tetragonal Cs2TlCl5 (I4mm, No. 107) by PET-OMAD-S (machine-learned potential) → ΔEf -1.4 eV atom⁻¹
trigonal Hf2Pt2S3Se5 (P3m1, No. 156) by r2SCANh → calculated direct gap Eg,dir 1.770 eV
Ti3Al7 (C2/m), -3.6% biaxial strain in the (001) plane by PBEsol → density of electronic states g(E) within roughly 0.2 eV on either side of the Fermi level 0.466 states/eV per atom, strain energy per atom 34.56 meV per atom, mean in-plane stress σ∥ (positive = tensile) -9.958 GPa
monoclinic CoNi3In2 (Cm, No. 8) by HSEsol → total magnetic moment per atom 0.5 μ_B/atom
orthorhombic ScBiO4 (Cmmm, No. 65), +0.5% biaxial strain in the (010) plane by evGW0@r2SCAN → onset energy of strong light absorption (abs. coeff. 10/μm) 3.325 eV, reflectance at 589 nm 15.25 %, index of refraction at 589 nm 2.281, extinction coefficient at 589 nm 0.001, index of refraction at 193 nm 2.186, extinction coefficient at 193 nm 0.558
tetragonal SrMoS4 (I41/amd, No. 141), +1.5% biaxial strain in the (001) plane by r2SCAN → me* 0.61 mₑ
monoclinic LuAsO4 (lutetium arsenate) (P21/c, No. 14) by HSE06 → calculated band gap Eg 4.2 eV
orthorhombic Pb2MgZnS4 (Pmm2, No. 25), on the lattice of Pb2MgSnS4 by HSE06 → calculated band gap Eg 1.5 eV
C6Br6 (P21/c), -1.5% biaxial strain in the (100) plane by rVV10 → harmonic average of the effective mass of holes over crystal directions 1.556 mₑ
tetragonal HfZrTi2Cu4Si8 (I4mm, No. 107), +3% shear strain between [110] and [001] by r2SCAN → calculated band gap Eg 0.0 eV
NbAl3CN3 (P3m1) by PBEsol → density of electronic states g(E) within roughly 0.2 eV on either side of the Fermi level 0.246 states/eV per atom
alpha-bismuth oxide (P21/c, No. 14), +4.5% biaxial strain in the (001) plane by r2SCAN → calculated band gap Eg 2.7 eV [measured: unstrained Bi2O3 (P21/c): band gap = 2.8 eV (approximate)]
trigonal Ca2Zn2S3Se (P3m1, No. 156) by GLLB-SC → me* 0.22 mₑ
Fe6GaGe (P4/mmm) by LDA (VWN) → total magnetic moment per atom 1.7 μ_B/atom
tetragonal V5S4 (I4/m, No. 87), +1% uniaxial strain along [001] by TPSS → calculated band gap Eg 0.0 eV
orthorhombic Fe2CoNiB4 (Amm2, No. 38), +1% biaxial strain in the (010) plane by PBEsol → cell volume per atom 8 A^3/atom
tetragonal TaNi6Cd (P4/mmm, No. 123), -3% biaxial strain in the (001) plane by BEEF-vdW → reflectance at 589 nm 60.51 %, index of refraction at 589 nm 2.994, extinction coefficient at 589 nm 3.791, index of refraction at 193 nm 1.250, extinction coefficient at 193 nm 1.942
tetragonal CaFeIrGe2 (I-4m2, No. 119) by BLYP → total magnetic moment per atom 0.2 μ_B/atom
TaCo2Al (Fm-3m), +2% biaxial strain in the (110) plane by vdW-DF-cx → total magnetic moment per atom 0.4 μ_B/atom [measured: unstrained TaCo2Al (Fm-3m): saturation moment per atom = 0.375 μB]
rhombohedral Ta4WSe10 (R3m, No. 160) by r2SCAN+rVV10 → calculated band gap Eg 0.0 eV
TiIr2Ge (Fm-3m) by vdW-DF2 → density of electronic states g(E) within roughly 0.2 eV on either side of the Fermi level 1.685 states/eV per atom, average electron speed at the Fermi level 2.079 10⁵ m/s
L12 Fe3Ga (Pm-3m, No. 221) by WC → cell volume per atom 12 A^3/atom [measured: volume = 12.45 Å³/atom (diffraction)]
A-type lanthanum oxide by HSE06 → me* 1.00 mₑ
rhombohedral LuKO2 (R-3m, No. 166) by r2SCAN → ΔEf -2.8 eV atom⁻¹